orthorhombic SnSc$_2$O$_4$ (Pca2$_1$)
functional: r²SCAN+rVV10
net spin moment: 0.0 μB per atom

SbAsTe3 (C2/m)
functional: r²SCAN+rVV10
formation energy from the elements: -0.1 eV per atom

CrO(PO4) (P4/n)
functional: PBEsol+DMFT at 600 K, paramagnetic
largest single-axis instantaneous local moment from dynamical mean-field theory: 1.81 μB
largest long-lived local moment of the paramagnet along a single axis from dynamical mean-field theory: 1.00 μB
PM-phase electronic gap within DMFT: 1.4 eV

trigonal ZnMg$_3$Ba$_2$P$_4$ (P-3m1)
functional: LAK
density: 3.60 g/cm3
ΔE vs. competing phases: 6 meV per atom

CaV3O7 (Pnma)
functional: r²SCAN+U
density: 3.53 g/cm3
ΔE vs. competing phases: 1 meV per atom

ScNb2Pd (P4mm)
functional: r²SCAN
density: 7.79 g/cm3
ΔE vs. competing phases: 13 meV per atom
cohesive energy per atom: 5.69 eV per atom
DOS at the Fermi level: 0.98 per eV per atom

tetragonal CoTh$_2$C$_2$ (I4/mmm), double counting: fixed, bands: pbesol, kelvin: 600
functional: PBEsol+DMFT at 600 K with a fixed double counting, paramagnetic
gap in the paramagnetic DMFT spectral function: 0.0 eV
DFT+DMFT mass enhancement factor: 1.85
coefficient of the T-linear electronic heat capacity per formula unit in DMFT: 30.2 mJ/(mol K²)
largest long-lived local moment of the paramagnet along a single axis from dynamical mean-field theory: 0.76 μB
largest single-axis instantaneous local moment from dynamical mean-field theory: 1.60 μB

Sc2Ni3Si (P63/mmc)
functional: r²SCAN
formation energy from the elements: -0.7 eV per atom

tetragonal K$_3$BAs$_2$ (P4$_2$/mnm)
functional: SCAN
net spin moment: 0.0 μB per atom

Sr2YPSe6 (I4/mcm)
functional: r²SCAN
remark: the magnetic order is undecided
site magnetic moment (max.): 0.45 μB
μ_0M_s: 0.00 T
absolute spin polarisation at the Fermi level: 0.00 %
min(E$_{non}$-FM) − E$_{FM}$: -1 meV per magnetic atom

Nb6MnPd (Pm-3)
functional: r²SCAN
modulus of rigidity: 78 GPa
elastic modulus (E): 203 GPa

BaCu3O4 (Cmmm)
functional: HSE
calculated E$_g$: 2.7 eV

monoclinic Ca$_3$CTe (C2/m)
functional: r²SCAN
density: 2.71 g/cm3
ΔE vs. competing phases: 169 meV per atom
cohesive energy per atom: 3.92 eV per atom
DOS at the Fermi level: 0.36 per eV per atom

MnFe4SiB2 (I4/mcm), j: 0.6, double counting: fixed, bands: r2scan, kelvin: 600
functional: r²SCAN+DMFT at 600 K with J = 0.6 eV and a fixed double counting
minimum of the magnetic-ion character at the VBM and at the CBM (DMFT, 0 if gapless or if the gap is set by a wide band): 0.00 %

Na2HfSiO5 (Pna21), no spin
functional: r²SCAN
average volume per atom: 14 Å³/atom

monoclinic Mo$_2$YN$_3$ (P2/m)
functional: r²SCAN
density: 6.94 g/cm3
ΔE vs. competing phases: 286 meV per atom
cohesive energy per atom: 5.73 eV per atom
DOS at the Fermi level: 0.28 per eV per atom

orthorhombic MnCo$_4$O$_5$ (Imm2)
functional: r²SCAN+U
bulk modulus: 138 GPa

hexagonal Be$_4$SiN$_4$ (P6$_3$mc)
functional: HSE
calculated E$_g$: 3.5 eV

sinhalite (AlMgBO$_4$)
functional: HSE
calculated E$_g$: 8.3 eV

half-Heusler NiScSb (F-43m)
functional: HSE
calculated E$_g$: 0.4 eV
lab value: band gap = 0.38 eV (Arrhenius fit of resistivity)

monoclinic SnMnBi$_2$S$_6$ (C2/m)
functional: r²SCAN+rVV10
average volume per atom: 23 Å³/atom

MnGa2Si3 (Cmmm)
functional: r²SCAN
remark: the magnetic order is undecided
net spin moment: 0.2 μB per atom

orthorhombic CuMn$_4$Li$_3$P$_4$ (Pccm)
functional: r²SCAN
site magnetic moment (max.): 3.81 μB
μ_0M_s: 0.00 T
min(E$_{non}$-FM) − E$_{FM}$: -506 meV per magnetic atom

cubic Zn$_3$Hf (Pm-3m)
functional: r²SCAN
modulus of rigidity: 37.5 GPa

orthorhombic CuPtTa (Pnma), (110) facet
functional: r²SCAN
E$_{vac}$ − E$_F$: 4.3 eV

SrMg2RuH8 (P-3m1)
functional: r²SCAN
modulus of rigidity: 42 GPa
elastic modulus (E): 101 GPa

monoclinic MoAsO$_4$ (Cc)
functional: r²SCAN+U
net spin moment: 0.0 μB per atom

monoclinic Re$_3$HSe$_4$ (C2/m), (130) facet
functional: r²SCAN+rVV10
surface formation energy: 0.5 J/m2

triclinic GeSbBr$_8$ (P-1)
functional: r²SCAN+rVV10
average volume per atom: 34 Å³/atom

orthorhombic CoNiYO$_4$ (Pmmn)
functional: r²SCAN+U
density: 5.74 g/cm3
ΔE vs. competing phases: 72 meV per atom

ZnMn3O4 (I-42m)
functional: r²SCAN+U, by a search for non-collinear orders
net magnetisation with non-collinear spins allowed: 0.00 μB per formula unit

triclinic OsSb$_2$O$_6$ (P-1), (031) facet
functional: r²SCAN
surface formation energy: 0.9 J/m2